Calculated properties

1. hexagonal WO3 (P6/mmm), +2% biaxial strain in the (11-20) plane: DFT-LDA volume 15 Å³ per atom; vs observed: unstrained WO3 (P6/mmm): volume = 14.99 Å³/atom (diffraction)